We ran r²SCAN+SOC on LaNi2Sn in R-3m and found that its volume is 20.2 Å³ per atom.

When LaTlOSe$_2$ in Aem2 is calculated with SevenNet-0+D3(BJ) (machine-learned potential), the volume is 23.4 Å³ per atom.

When NaCaSb in F-43m is calculated with r²SCAN, the volume is 33.3 Å³ per atom.

We ran PET-OMat-S (machine-learned potential) on Al$_5$P$_4$Sb in I-4m2 and found that its volume is 22.5 Å³ per atom.

When SnPS$_3$ in R-3 is calculated with rVV10, the volume is 24.6 Å³ per atom. Experimentally, SnPS3 (P21/c) has a volume of 22.66 Å³/atom (diffraction).

When Mg$_3$Zn$_2$Se$_5$ in I-4m2 is calculated with GGA-PBEsol, the volume is 24.6 Å³ per atom.

When Ca3As2 in P-3m1 is calculated with DFT-LDA, the volume is 25.7 Å³ per atom.

We ran GGA-PBEsol on Ni$_2$GeS$_4$ in I-42m and found that its volume is 17.7 Å³ per atom.

We ran optB88-vdW on AuInTe2 in I-42d and found that its volume is 35.0 Å³ per atom.

We ran EAM (force field) on MoCu$_2$ in C2/c and found that its volume is 13.8 Å³ per atom.

We ran rMS-RPBEl on Zr4GeC2S in P-6m2 and found that its volume is 16.1 Å³ per atom.

We ran MACE-MPA-0 (machine-learned potential) on NbNO in C2/m and found that its volume is 14.2 Å³ per atom. Experimentally, NbNO (P21/c) has a volume of 10.65 Å³/atom (diffraction).